1. WNiSi in Pnma, #62: HISS calculated E_gap 0.00 eV
2. Hf2ZrRhAu2Al3 in Amm2, #38, (010) surface, film thickness 5.8 Å: r2SCAN calculated E_gap 0.00 eV
3. NbRh2Al3 in P4/mmm, #123: PBEsol calculated E_gap 0.00 eV
4. Hf2Zr4GaSb2 in Amm2, #38: PBEsol calculated E_gap 0.00 eV
5. hafnium nitride in P6_3/mmc, #194, (10-10) surface, film thickness 10.8 Å: HISS calculated E_gap 0.00 eV; vs experiment: bulk HfN (Fm-3m): band gap 0 eV (a metal, no gap)
6. Mg2ScPd2 in P-3m1, #164, (10-11) surface, film thickness 12.7 Å: HISS calculated E_gap 0.00 eV
7. RbTlZn2Sb2 in P-3m1, #164, (11-20) surface, film thickness 9.0 Å: HSE06 calculated E_gap 1.11 eV
8. TlCdSbCl6 in P312, #149: TASK calculated E_gap 4.18 eV
9. Cu3Si2 in R-3m, #166, (10-11) surface, film thickness 9.3 Å: r2SCAN calculated E_gap 0.00 eV
10. MnAlSi in P4/nmm: v2-sregTM calculated E_gap 0.00 eV
11. Nb2Pt in P4/nmm, #129: HSE06 calculated E_gap 0.00 eV; vs experiment: Nb2Pt (P42/mnm): band gap 0 eV (a metal, no gap)
12. TaMo3Ir8Co4 in Cm, #8: HSE06 calculated E_gap 0.00 eV
13. FeCo2 in C2/m, #12, (001) surface, film thickness 7.9 Å: PBEsol calculated E_gap 0.00 eV
14. VSn in I4/mmm, (001) surface, 7.4 Å film: BLYP calculated E_gap 0.00 eV
15. Ta2Nb2Ru in I4/mmm, #139, (001) surface, film thickness 16.3 Å: HISS calculated E_gap 0.00 eV
16. ordered Mg0.25Hg0.25Zn0.5S in Cm, #8: PBEsol+D3(BJ) calculated E_gap 1.28 eV
17. SrCuGe in P-6m2, #187: HSE06 calculated E_gap 0.00 eV
18. HfTiMoNi in F-43m, #216, (110) surface, film thickness 6.6 Å: PBEsol calculated E_gap 0.00 eV
19. Sr2SnO4 in Cmce: HISS calculated E_gap 5.66 eV; vs experiment: optical gap 4.6 eV (roughly, at an unstated temperature, by optical absorption)
20. ScZr2NbC4 in Imma, #74: HSE06 calculated E_gap 0.00 eV
21. AgInP2Se6 in P-31c, #163: HSE06+D3 calculated E_gap 1.56 eV
22. CoSn4 in Ccce, #68: HSEsol calculated E_gap 0.00 eV
23. Sr3Sn2GeF18 in R32: PBEsol calculated E_gap 5.56 eV
24. Ag2Al in P4/nmm, #129, (100) surface, film thickness 7.1 Å: HSE06 calculated E_gap 0.00 eV
25. InSb2Se in R3m: HSE06+D3(BJ) calculated E_gap 0.00 eV
26. Sr2Au2Sb in Immm, #71, (010) surface, film thickness 9.9 Å: r2SCAN calculated E_gap 0.00 eV
27. HoOH in F-43m, #216, (110) surface, film thickness 3.7 Å: HISS calculated E_gap 4.75 eV
28. YZr2N3 in P-3m1, #164, (11-20) surface, film thickness 9.8 Å: HSE06 calculated E_gap 0.00 eV
29. HfCrN in P4/nmm, #129, (100) surface, film thickness 9.3 Å: MS1 (remark: doubtful) calculated E_gap 0.00 eV
30. LiCdInSe3 in P1: TPSSh calculated E_gap 1.87 eV
31. HfZr2Ga2 in P4/mbm, #127, (100) surface, film thickness 10.8 Å: MS-PBEl calculated E_gap 0.00 eV
32. La2Au4Ag3 in Fmmm, #69, (001) surface, film thickness 14.5 Å: HSE06 calculated E_gap 0.00 eV